Calculated properties

CoRuNi (space group P3m1) was studied in MACE-MPA-0 (machine-learned potential), where its ΔE$_f$ equals 0.16 eV per atom.
Within LAK, rhombohedral indium sesquioxide is found to have a calculated E$_g$ of 2.08 eV. Measurements on In2O3 (R-3c) find an optical gap of 3.7 eV (corundum (α)).
Within GGA-PBE, FeOsBi$_2$I$_2$ (space group P2/m, #10) is found to have a net magnetization of 0.16 μ_B/atom.
Within GGA-PBE, GeSc$_2$SeTe$_3$ (space group Imm2, #44) is found to have a cell parameter a of 5.810 Å, a b lattice parameter of 5.888 Å, a c of 11.50 Å, a crystallographic density D$_x$ of 5.270 g/cm^3, an avg. NN distance r$_{NN}$ of 2.780 Å and a shortest center-to-vertex distance in the Se coordination polyhedron of 2.578 Å.
Within GGA-PBE, B1 hafnium(III) nitride is found to have a DOS near E$_F$ (about ±0.2 eV) of 0.303 states/eV per atom and an avg. Fermi velocity v$_F$ of 10.96 10⁵ m/s.
Ga$_2$AlAs$_3$ (space group Imm2, #44) was studied in GW (G₀W₀@PBE), where its calculated E$_g$ equals 1.80 eV.
w-BN (space group P63mc) (-0.75% biaxial strain in the (0001) plane) was studied in PET-OMat-S (machine-learned potential), where its mean atomic volume equals 5.9 Å³ per atom. Experiment gives unstrained BN (F-43m) a volume of 5.91 Å³/atom (diffraction).
niobium(III) nitride (NbN) (space group P6$_3$mc, #186) was studied in r²SCAN (remark: doubtful: it includes the strain energy of another functional's geometry), where its relative energy E$_{rel}$ (reference: P63/mmc structure) equals 165.4 meV atom⁻¹.
ilmenite-type sodium metaniobate (space group R-3, #148) (under uniaxial strain of -1% in the [11-20] direction) was studied in GGA-PBE, where its total energy per atom referenced to zero strain equals 0.580 meV atom⁻¹ and its uniaxial normal stress (compression negative) equals -1.387 GPa.
Within GGA-PBEsol, MAX-phase Cr$_2$CGe is found to have a net magnetization of 0.00 μ_B/atom.
vanadium diboride (VB$_2$) (space group P6$_3$/mmc, #194) was studied in PW91, where its DOS near E$_F$ (about ±0.4 eV) equals 0.240 states/eV per atom.
zinc metasilicate (ZnSiO$_3$) (space group Cm, #8) ((001) in-plane biaxial strain of +2%, no out-of-plane cell relaxation) was studied in GGA-PBEsol (remark: doubtful), where its harmonic average of the effective mass of holes over crystal directions equals 1.445 m₀.
Within r²SCAN, PbSi$_7$C$_8$ (space group P3m1, #156) is found to have a calculated minimum vertical band gap of 1.035 eV.
ThCr2Si2-type BaNi$_2$As$_2$ (at a pressure of 8 GPa) was studied in GGA-PBEsol, where its (V − V$_0$)/V$_0$ equals -8.954 %.
Within GGA-PBE, CdGeBi$_2$ (space group P-4m2, #115) (remark: doubtful) is found to have an avg. Fermi velocity v$_F$ of 6.199 10⁵ m/s.
Sb4S3Se3 (space group Pmc21) (+2.4% uniaxial strain along [001]) was studied in MACE-MPA-0+D3(BJ) (machine-learned potential), where its total energy per atom referenced to zero strain equals 1.329 meV atom⁻¹ and its uniaxial normal stress (compression negative) equals 0.659 GPa.
Within r²SCAN, HfZr$_3$Se$_8$ (space group C2/m, #12) is found to have a calculated E$_g$ of 0.56 eV.
Within GGA-PBE, PbSi$_4$CGe$_4$ (space group R3m, #160) (at a pressure of 4 GPa) is found to have a DOS near E$_F$ (about ±0.2 eV) of 0.232 states/eV per atom.
Na3Hg (space group Fm-3m) (at 6 GPa) was studied in rVV10, where its mean atomic volume equals 22.1 Å³ per atom.
LaCrTeO$_6$ (space group P-31c, #163) (under uniaxial strain of +0.75% in the [11-20] direction) was studied in r²SCAN, where its net magnetization equals 0.33 μ_B/atom.
Within MACE-MPA-0 (machine-learned potential), Ti$_4$CN$_3$ (space group C2/m, #12) ((010) biaxial strain, ε = -2%) is found to have a total energy per atom referenced to zero strain of 14.63 meV atom⁻¹ and an average in-plane normal stress (+ tensile, − compressive) of -12.62 GPa.
A 2D form of MoSeTe was studied in GGA-PBEsol, where its calculated E$_g$ equals 1.29 eV.
W$_4$Se$_7$Te (space group P3m1, #156) ((0001) biaxial strain, ε = -3%) was studied in PBE+D3(BJ), where its cell parameter a equals 3.208 Å, its c equals 26.14 Å, its crystallographic density D$_x$ equals 10.09 g/cm^3, its avg. NN distance r$_{NN}$ equals 2.537 Å, its shortest center-to-vertex distance in the Se coordination polyhedron equals 2.516 Å and its longest Se–neighbour distance in the first coordination sphere equals 2.524 Å.
Within r²SCAN, LaSbSc$_2$O$_6$ (space group R32, #155) (at a pressure of 16 GPa) is found to have a cell parameter a of 5.609 Å, a c of 13.26 Å, a crystallographic density D$_x$ of 6.157 g/cm^3, an avg. NN distance r$_{NN}$ of 2.076 Å, a shortest center-to-vertex distance in the Sc coordination polyhedron of 2.020 Å and a longest Sc–neighbour distance in the first coordination sphere of 2.062 Å.